DFT results

Compound, Space group, Case, measured, Theory, Remark, Result
Ga₂PSb, "P-4m2, No. 115", -, -, DFT-LDA, -, average volume per atom 23.6 Å³/atom
Zn2AsI, R3m, at 2 GPa, -, DFT (PBE), -, lattice parameter along the a axis 4.178 angstrom; unit-cell parameter c 21.36 angstrom; ρ_calc 5.131 g/cc; average nearest-neighbor distance 2.482 angstrom; mean distance between the Zn site and its first-shell neighbors 2.399 angstrom
Sb2O3, Fd-3m, -, "formation enthalpy = -1440.6 kJ/mol for Sb4O6, or -1.4931 eV/atom (cubic, 298 K)", DFT-LDA, doubtful: it includes the strain energy of another functional's geometry, formation enthalpy -1.58 eV/atom
wurtzite AlAs, P63mc, -, "AlAs (F-43m): longitudinal speed of sound = 5.7 km/s (approximate, derived from GaAs/AlAs superlattice line frequencies with elastic model, along growth axis, Raman folded acoustic phonons); AlAs (zincblende, F-43m): Poisson's ratio = 0.3, hardness = 505 kgf/mm²", DFT-LDA, -, "elastic stiffness coefficient c33 154.2 GPa; elastic stiffness coefficient c44 32.26 GPa; ν_H 0.276; empirical-model Hv 6.008 GPa; speed of sound (longitudinal, polycrystalline) 5.820 km s⁻¹; v_t (polycrystal) 3.238 km s⁻¹"
cubic perovskite TlCaF₃, -, in the unit cell of CsCaF₃, -, r2SCAN meta-GGA, -, G_H 23.99 GPa; polycrystalline Young's modulus (Hill) 61.21 GPa; elastic stiffness coefficient c11 98.30 GPa; elastic stiffness coefficient c12 19.14 GPa; elastic stiffness coefficient c44 16.95 GPa
MgZn₃O₄, "P-43m, No. 215", +3% uniaxial strain parallel to [001], -, DFT (PBEsol), -, average volume per atom 11.8 Å³/atom
CdSbTe₃, "C2/m, No. 12", -, -, r²SCAN+rVV10, doubtful: it includes the strain energy of another functional's geometry, formation enthalpy -0.08 eV/atom
SrBaRu₂O₆, "P4/mmm, No. 123", -, -, revPBE, -, net magnetization 0.36 μB/atom
PdNi₆, "Immm, No. 71", -, -, PET-OMat-S (machine-learned potential), -, "G_H 81.80 GPa; polycrystalline Young's modulus (Hill) 215.3 GPa; ν_H 0.316; speed of sound (longitudinal, polycrystalline) 5.665 km s⁻¹; v_t (polycrystal) 2.939 km s⁻¹; Debye temperature (elastic) 434.1 K"
W₄S₅Se₃, "P3m1, No. 156", ε_biax = -2% in the (0001) plane, -, GFN1-xTB (tight binding), -, average volume per atom 17.1 Å³/atom
Si₃Ge₅, "P-43m, No. 215", ε_biax = +1% in the (001) plane, -, DFT (PBE), -, E_strain 1.924 meV per atom; average of the two in-plane principal stresses (tension taken as positive) 1.348 GPa
PtNi3, R-3m, spins ferromagnetic, -, DFT (PBE), -, density of states within about 0.4 eV of the Fermi energy 1.439 states/eV per atom; degree of spin polarisation around E_F -63.44 %; highest spin moment of any atom 0.765 μ_B
tin disulfide (SnS₂), -, "atomically thin sheet, uniaxial ε = +4% along the shortest lattice translation", -, MACE-MPA-0 (machine-learned potential), -, lowest optical-branch frequency at the BZ center (negative for an imaginary mode) 190.5 cm^-1
Ta₂WN₃, "P-6, No. 174", -, -, DFT (PBE), -, density of states within about 0.2 eV of the Fermi energy 0.360 states/eV per atom
CuAu-ordered GaAlN₂, -, -, -, r2SCAN meta-GGA, -, formation enthalpy -1.17 eV/atom
PdAu4Cu3Sn4, C2/m, +0.8% uniaxial strain along [010], -, WC, -, density of states within about 0.4 eV of the Fermi energy 0.353 states/eV per atom
MnFe₃P₂, "Pm, No. 6", -, -, DFT (PBE), -, lattice parameter along the a axis 5.878 angstrom; b 3.390 angstrom; unit-cell parameter c 10.20 angstrom; conventional unit-cell parameter β 90.10 °
1T-hafnium diselenide, -, ε_biax = -3% in the (0001) plane, -, MACE-MPA-0+D3(BJ) (machine-learned potential), -, lowest optical-branch frequency at the BZ center (negative for an imaginary mode) 133.3 cm^-1
boron phosphide (BP), -, atomically thin sheet, -, DFT (PBEsol), -, theoretical band-gap energy 0.86 eV
h-boron nitride, -, 3 GPa, -, DFT-LDA, -, electron effective mass 0.41 mₑ
Sn₄S₅Se₃, "P3m1, No. 156", ε_biax = +3% in the (0001) plane, "unstrained SnS1.25Se0.75 (alloy, P-3m1): optical gap = 1.71 eV (300 K, piezoreflectance)", GLLB-SC, -, theoretical band-gap energy 1.15 eV
CoPt₃GeSi₃, "Pm, No. 6", -1.5% uniaxial strain parallel to [100], -, DFT (PBE), -, lattice parameter along the a axis 5.421 angstrom; b 3.594 angstrom; unit-cell parameter c 6.027 angstrom; ρ_calc 11.33 g/cc; average nearest-neighbor distance 2.400 angstrom; shortest Ge–X distance (X in the first shell) 2.433 angstrom
CdI2-type MgI2, P-3m1, -, -, PBE+rVV10L, -, G_H 8.30 GPa; polycrystalline Young's modulus (Hill) 20.89 GPa; elastic stiffness coefficient c11 44.67 GPa; elastic stiffness coefficient c12 12.72 GPa; elastic stiffness coefficient c13 4.63 GPa
BiCu₃S₃, "R-3, No. 148", ε_biax = +1.6% in the (0001) plane, "unstrained BiCu3S3 (wittichenite, P212121): density = 6.19 g/cm³", DFT (PBEsol), -, lattice parameter along the a axis 6.777 angstrom; unit-cell parameter c 19.41 angstrom; ρ_calc 6.399 g/cc; average nearest-neighbor distance 2.403 angstrom; shortest Bi–X distance (X in the first shell) 2.842 angstrom; largest Bi–ligand distance in the first coordination shell 2.843 angstrom